hybrid DFT (HSE06) predicts that Zr4Ta2Si5 (C2/m, #12) has a mean atomic volume of 19.5 A^3/atom.

DFT (PBEsol) predicts that BaRh4Sn6 (I-42m, #121) has a mean atomic volume of 21.6 A^3/atom.

rMS-RPBEl predicts that Pd3Tl2Se2 (R-3m) has a mean atomic volume of 21.3 A^3/atom.

When Rb2CrCl4 (I4/mmm) is measured, the volume is 29.78 Å³/atom (diffraction). DFT (r2SCAN) gives Rb2CrCl4 (I4/mmm, #139) a mean atomic volume of 28.8 A^3/atom.

PET-OMAD-S (machine-learned potential) predicts that BaMgAgGe2 (I-4m2) has a mean atomic volume of 22.9 A^3/atom.

In the lab, LaNbO4 (C2/c) shows a volume of 13.95 Å³/atom (diffraction). DFT (PBEsol) gives LaNbO4 (Cmc21) a mean atomic volume of 13.4 A^3/atom.

r2SCAN+SOC predicts that La2PdIn2 (C2/m, #12) has a mean atomic volume of 29.0 A^3/atom.

DFT (PBEsol) gives Bi4S5Se (C2/m, #12) a mean atomic volume of 28.1 A^3/atom.

MACE-MPA-0 (machine-learned potential) gives CuHg2AlSe4 (I-4, #82) a mean atomic volume of 26.3 A^3/atom.

vdW-DF3-opt1 gives Y2ZnSi (C2/m) a mean atomic volume of 21.2 A^3/atom.

hybrid DFT (HSE06) predicts that HgZnO2 (R-3m) has a mean atomic volume of 13.7 A^3/atom.

MACE-MPA-0 (machine-learned potential) predicts that Cr3GaC (Cmcm) has a mean atomic volume of 11.2 A^3/atom.

MACE-MPA-0+D3(BJ) (machine-learned potential) gives Hg2SnSiAs4 (I-4, #82) a mean atomic volume of 26.1 A^3/atom.

PET-OMat-S (machine-learned potential) predicts that Ba2SnAl (Cm, #8) has a mean atomic volume of 43.3 A^3/atom.

DFT (r2SCAN) gives Sc2N (R-3m, #166) a mean atomic volume of 16.1 A^3/atom.

r2SCAN+D3(BJ)-ATM gives Sc3Zr (P63/mmc, #194) a mean atomic volume of 23.9 A^3/atom.

SevenNet-l3i5 (machine-learned potential) gives V2CrMo3Mn6 (I4mm, #107) a mean atomic volume of 12.3 A^3/atom.

EAM (force field) gives Ti4Ni7AgAl4 (P-43m, #215) a mean atomic volume of 14.5 A^3/atom.

DFT-LDA predicts that SnZnSSe (P3m1, #156) has a mean atomic volume of 24.0 A^3/atom.

Experimentally, BaSnO3 (Pm-3m) has a volume of 13.87 Å³/atom (diffraction). hybrid DFT (HSE06) gives cubic BaSnO3 (Pm-3m, #221) a mean atomic volume of 14.0 A^3/atom.

r2SCAN+rVV10 predicts that BeZnTe2 (P3m1) has a mean atomic volume of 25.2 A^3/atom.

MACE-MPA-0 (machine-learned potential) gives CdZnO2 (Pna21) a mean atomic volume of 14.5 A^3/atom.

DFT (PBEsol) predicts that Co3CuAl4 (P4/mmm, #123) has a mean atomic volume of 11.6 A^3/atom.

hybrid DFT (HSE06) gives MgY2Ni9 (R3m, #160) a mean atomic volume of 14.1 A^3/atom.

PET-OMAD-S+D3(BJ) (machine-learned potential) gives Sr2MgH6 (P-3m1, #164) a mean atomic volume of 11.1 A^3/atom.

HSEsol predicts that CdHg3Se4 (I-42m, #121) has a mean atomic volume of 28.3 A^3/atom.

DFT (r2SCAN) predicts that InGa4AlAs2N4 (P1) has a mean atomic volume of 14.9 A^3/atom.

DFT (r2SCAN) gives KInAs (P-1, #2) a mean atomic volume of 31.2 A^3/atom.

rVV10 predicts that Sn3GeTe4 (Amm2, #38) (remark: doubtful: it relaxed to a cell whose proportions differ from the given one's by over 8%) has a mean atomic volume of 33.3 A^3/atom.

DFT (r2SCAN) predicts that Mg2RhCoSb2 (Ibam) has a mean atomic volume of 18.9 A^3/atom.

PET-OMat-S (machine-learned potential) gives wurtzite-stannite Cu2CdGeSe4 a mean atomic volume of 23.9 A^3/atom.

r2SCAN+rVV10 gives MnSnSe4 (P2/m, #10) a mean atomic volume of 24.1 A^3/atom.